First-principles data

rhombohedral RhLaCa (R$\bar{3}$m) by r2SCAN+rVV10 => volume 31.3 Å³/atom
In0.75Ga0.25Se (P-6m2), random alloy by r2SCAN+rVV10 => volume 28.2 Å³/atom
Nb0.5Gd0.5B2 (P6/mmm), random alloy by DFT (r2SCAN) => volume 10.6 Å³/atom
rhombohedral zinc zirconate (R$\bar{3}$c) by DFT (r2SCAN) => volume 12.0 Å³/atom
Co$_2$Mn$_{0.25}$Ta$_{0.75}$Al (Fm$\bar{3}$m), random mixed crystal by DFT (r2SCAN) => volume 12.6 Å³/atom
Sc4SiS2 (Cmcm) by DFT (r2SCAN) => volume 19.3 Å³/atom
Sc0.75Zr0.25Ni2Sn (Fm-3m), random alloy by DFT (r2SCAN) => volume 15.1 Å³/atom
Pb$_{0.743}$Ca$_{0.257}$Te (Fm$\bar{3}$m), random mixed crystal by r2SCAN+rVV10 => volume 33.8 Å³/atom
Ni$_{0.875}$Cu$_{0.125}$O (Fm$\bar{3}$m), random mixed crystal by r2SCAN+U => volume 9.2 Å³/atom
Ge2ON2 (Cmc21) by DFT (r2SCAN) => volume 13.8 Å³/atom; vs experimental value: volume = 13.68 Å³/atom (diffraction)
Ni$_{1.75}$Mg$_{0.25}$V$_2$O$_7$ (P2$_1$/c), random mixed crystal by r2SCAN+U => volume 11.4 Å³/atom
Ir$_{0.746}$Al$_{0.254}$ (Fm$\bar{3}$m), random mixed crystal by DFT (r2SCAN) => volume 14.1 Å³/atom
Zn$_{0.25}$Mn$_{0.75}$Se (F$\bar{4}$3m), random mixed crystal by DFT (r2SCAN) => volume 24.4 Å³/atom
Ag6AuSn2 (C2/c) by DFT (r2SCAN) => volume 19.1 Å³/atom
Sn$_{0.743}$Sr$_{0.257}$Te (Fm$\bar{3}$m), random mixed crystal by r2SCAN+rVV10 => volume 33.4 Å³/atom
TiZrInN (P6$_3$/mmc), random mixed crystal by DFT (r2SCAN) => volume 15.9 Å³/atom
Ti0.75Zr0.25Si2 (Cmcm), random alloy by DFT (r2SCAN) => volume 14.9 Å³/atom
hexagonal MoZrP (P$\bar{6}$2m) by DFT (r2SCAN) => volume 16.0 Å³/atom
Al0.5Zr0.5B2 (P6/mmm), random alloy by DFT (r2SCAN) => volume 9.5 Å³/atom
orthorhombic Nb$_3$B$_3$C (Cmcm) by DFT (r2SCAN) => volume 10.5 Å³/atom; vs experimental value: volume = 10.47 Å³/atom (diffraction)
Y6MnGe2S14 (P3) by DFT (r2SCAN) => volume 21.2 Å³/atom
Au$_{0.746}$Ag$_{0.254}$ (Fm$\bar{3}$m), random mixed crystal by DFT (r2SCAN) => volume 17.5 Å³/atom
In3TeSe3 (R-3m), random alloy by r2SCAN+rVV10 => volume 26.8 Å³/atom
Ta0.233W0.767B (Cmcm), random alloy by DFT (r2SCAN) => volume 10.5 Å³/atom